First-principles data

We ran AM05 on CaAl3Zn (I4mm) and found that its theoretical E_g is 0.0 eV. When 2H-MoTe2 (P63/mmc) (-1.5% uniaxial strain along [1-100]) is calculated with r2SCAN0, the theoretical minimum direct energy gap is 2.236 eV. When unstrained MoTe2 (P63/mmc) is measured, the smallest direct gap is 1.06 eV (spectroscopic ellipsometry). When monoclinic Sn₂SrRb₂Se₄ (No. 12) is calculated with DFT (r2SCAN), the effective mass of electrons is 0.33 m_e. When Zr5Ru3 (P4/mmm) is calculated with DFT-PBEsol, the C33 is 236.7 GPa, the C44 is 67.97 GPa, the ν (Hill average) is 0.308, the v_L (polycrystal) is 5.409 km/s, the S-wave velocity of the polycrystalline material is 2.851 km/s and the elastic Debye temperature θ_D is 361.8 K. We ran DFT (r2SCAN) on tetragonal CoCuSr₂Si₂ (No. 115) and found that its formation energy from the elements is -0.3 eV/atom. We ran r2SCAN+D4 on monoclinic Mg₅AsP₇ (No. 8) (remark: doubtful) and found that its average electronic part of the relative permittivity is 10.75 and its directionally averaged long-wavelength refractive index is 3.278. We ran hybrid DFT (HSE06) on tetragonal MgAgCaSi₂ (No. 119) and found that its formation energy from the elements is -0.3 eV/atom. We ran DFT-PBEsol on trigonal BiScCsH (No. 156) and found that its volume per atom is 33 A^3/atom. When tetragonal Ag₃Zn₄ (No. 139) is calculated with PET-OMat-S (machine-learned potential), the G_H is 22.32 GPa, the Hill Young's modulus E_H is 61.36 GPa, the C11 is 115.9 GPa, the C12 is 59.11 GPa, the C13 is 76.91 GPa and the C33 is 82.79 GPa. When tetragonal Nb₂S (No. 129) (uniaxially strained by +1% along [110]) is calculated with r2SCAN+D3(BJ), the mean density of states in a window of roughly ±0.2 eV centred on E_F is 0.621 states/eV per atom, the E_strain is 1.536 meV per atom and the stress along the uniaxial loading direction (positive for tension) is 2.835 GPa. We ran DFT (r2SCAN) on trigonal Cd₂PbSe₃ (No. 156) and found that its volume per atom is 32 A^3/atom. When hexagonal GaPdMo (No. 187) is calculated with DFT-PBEsol, the volume per atom is 15 A^3/atom. We ran hybrid DFT (HSE06) on tetragonal Be₄RbAs₃ (No. 123) and found that its theoretical minimum direct energy gap is 1.504 eV. We ran r2SCAN+rVV10 on tetragonal AlLa₂Mg (No. 123) and found that its volume per atom is 29 A^3/atom. We ran DD-PBE0 on orthorhombic AlIn₃Sc₂N₆ (No. 65) and found that its theoretical minimum direct energy gap is 2.044 eV. We ran SevenNet-l3i5 (machine-learned potential) on tetragonal Cd₅OTe₄ (No. 119) and found that its formation energy from the elements is -0.5 eV/atom. We ran DFT (r2SCAN) on hexagonal LaKS₂ (No. 194) and found that its direction-averaged hole mass m_h (harmonic mean) is 1.553 m_e. We ran PET-OMat-S+D3(BJ) (machine-learned potential) on rhombohedral CrSiTe₃ (No. 148) (uniaxially strained by +2.4% along [1-100]) and found that its E_strain is 3.640 meV per atom and its stress along the uniaxial loading direction (positive for tension) is 1.922 GPa. We ran DFT (r2SCAN) on triclinic AuRbS₂O₈ (No. 2) and found that its average electronic part of the relative permittivity is 3.110 and its directionally averaged long-wavelength refractive index is 1.764. When monoclinic Ca₂LiNaSbP (No. 6) is calculated with PET-MAD-S 1.6 (machine-learned potential), the elastic Debye temperature θ_D is 283.5 K. When rhombohedral SnCdAsSb (No. 160) is calculated with hybrid DFT (HSE06) (remark: without LO-TO splitting), the highest phonon wavenumber at q = 0 (without LO–TO splitting) is 233 cm^-1. We ran hybrid DFT (HSE06) on WHfTiO6 (P1) and found that its volume per atom is 21 A^3/atom. When cubic SnCu₄In (No. 216) is calculated with hybrid DFT (HSE06), the bulk elastic modulus is 96 GPa. When hexagonal In₂CuPtTi₂ (No. 187) is calculated with MACE-MPA-0 (machine-learned potential) (remark: without LO-TO splitting), the highest phonon wavenumber at q = 0 (without LO–TO splitting) is 218 cm^-1.